First-principles data

| compound | space group | case | functional | remark | result | experiment |
|---|---|---|---|---|---|---|
| Ti2CuAl | P4/mmm | - | LAK | doubtful: it includes the strain energy of another functional's geometry | formation energy -0.19 eV/atom | - |
| D022 Ga₃Ta | - | P = 9 GPa | r²SCAN | - | volume 14.8 Å³/atom | Ga3Ta (I4/mmm) at ambient pressure: volume = 16.05 Å³/atom (diffraction) |